Simulation summary

DFT (PBEsol) run on HfTi3 in P63/mmc finished: V/N = 18 A^3/atom
MACE-MPA-0 (machine-learned potential) run on TiVSi4 in Amm2 finished: V/N = 13 A^3/atom
SevenNet-0 (machine-learned potential) run on SrBaRhO4 in I4mm finished: V/N = 15 A^3/atom
DFT (PBEsol) run on MoRuN2 in P63/mmc finished: V/N = 10 A^3/atom
rigid-ion Morse (force field) run on rutile TiO2 finished: V/N = 10 A^3/atom [experiment: volume 10.41 Å³/atom (diffraction)]
MACE-MPA-0 (machine-learned potential) run on Co3Ag in Pm-3m finished: V/N = 13 A^3/atom
DFT (PBEsol) run on Zn3S2Se in Imm2 finished: V/N = 20 A^3/atom
RPBE run on zinc-blende CdS finished: V/N = 27 A^3/atom [experiment: volume 24.81 Å³/atom (diffraction)]
PET-MAD-S 1.6 (machine-learned potential) run on TiNbSi4 in Amm2 finished: V/N = 14 A^3/atom
PET-OMat-S (machine-learned potential) run on MnFePdNi in Pmm2 finished: V/N = 13 A^3/atom
PET-MAD-S 1.6 (machine-learned potential) run on In2Al2As3Sb in Pmm2 finished: V/N = 27 A^3/atom
SevenNet-l3i5 (machine-learned potential) run on TaSi3C4 in P3m1 finished: V/N = 11 A^3/atom